| formula | space group | experiment | method | remark | orientation-averaged shear modulus G [GPa] | effective isotropic Young modulus Y [GPa] | ν_iso | C11 [GPa] | C12 [GPa] | C13 [GPa] |
|---|---|---|---|---|---|---|---|---|---|---|
| Pb5Ge3O11 | P3 | shear modulus = 23.91 GPa (trigonal, single crystal, 298 K, Hill average of single-crystal constants, adiabatic, resonance), Poisson's ratio = 0.249 (trigonal, single crystal, 298 K, Hill average of single-crystal constants, adiabatic, ultrasonic pulse), C11 = 68 GPa (298 K, ultrasonic), C12 = 25.2 GPa (298 K, ultrasonic pulse superposition), C13 = 17.9 GPa (298 K, ultrasonic pulse superposition) | PBE0 | - | 21.3 | 52.4 | 0.230 | 64.1 | 23.2 | 11.5 |
| spinel MnFe2O4 | - | - | HSE06 | - | 67.3 | 179 | 0.330 | 234 | 146 | 146 |
| AlSb | F-43m | shear modulus = 31.1 GPa (zincblende, isotropic polycrystal average), Young's modulus = 83 GPa (polycrystal, 298 K), Poisson's ratio = 0.268 (isotropic average of measured elastic constants), C11 = 87.7 GPa (cubic), C12 = 43.41 GPa (zinc blende, 300 K) | B3LYP | - | 33.5 | 82.2 | 0.225 | 82.0 | 33.8 | 33.8 |
| EuF2 | Fm-3m | shear modulus = 30.81 GPa (fluorite, 300 K, Hill average, ultrasonic pulse), Poisson's ratio = 0.294 (fluorite, 300 K, Hill average, ultrasonic pulse), C11 = 121.6 GPa (fluorite, single crystal, 77 K, ultrasonic), C12 = 50.1 GPa (fluorite, single crystal, 77 K, ultrasonic) | B3LYP | - | 31.6 | 82.0 | 0.300 | 117 | 44.1 | 44.1 |
| CaB3O3(OH)5·4H2O | P21/c | - | revPBE | it relaxed far from the starting structure | 11.2 | 26.3 | 0.172 | 39.9 | 4.7 | 6.9 |
| CuMnO2 | C2/m | - | optB88-vdW | - | 41.2 | 111 | 0.346 | 119 | 59.3 | 85.1 |
| BeAl2O4 | Pnma | shear modulus = 158.58 GPa (olivine, 298 K, Hill average from single-crystal constants, ultrasonic pulse), Young's modulus = 446 GPa, Poisson's ratio = 0.3 | r²SCAN+rVV10 | - | 165 | 403 | 0.219 | 450 | 128 | 112 |
| zincblende CdS | - | CdS (P63mc): Poisson's ratio = 0.38; CdS (hexagonal, P63mc): shear modulus = 15 GPa (293 K, polycrystal average from single-crystal data), Young's modulus = 42 GPa (polycrystal, 293 K) | r²SCAN+rVV10 | - | 16.1 | 44.4 | 0.383 | 74.3 | 57.4 | 57.4 |
| alpha-NbO2 | I41/a | shear modulus = 97.7 GPa (tetragonal, 298 K, Hill average from single-crystal constants, ultrasonic pulse), Poisson's ratio = 0.318 (tetragonal, 298 K, Hill average from single-crystal constants, ultrasonic pulse), C11 = 433 GPa (low-temperature phase (distorted rutile), at low temperature), C12 = 93 GPa (low-temperature phase (distorted rutile), single crystal, low temperature), C13 = 171 GPa (low-temperature phase (distorted rutile), at low temperature) | HSEsol | - | 101 | 269 | 0.328 | 460 | 106 | 194 |
| cubic spinel Ge3N4 | - | shear modulus = 188 GPa (laser ultrasonics) | LAK | - | 181 | 431 | 0.192 | 392 | 153 | 153 |
| karrooite (MgTi2O5) | Cmcm | Young's modulus = 250 GPa (298 K) | revPBE | - | 68.9 | 180 | 0.303 | 283 | 137 | 98.1 |
| Rb2CuCl4 | Cmce | - | PBE0 | - | 6.77 | 17.4 | 0.289 | 37.4 | 9.8 | 10.9 |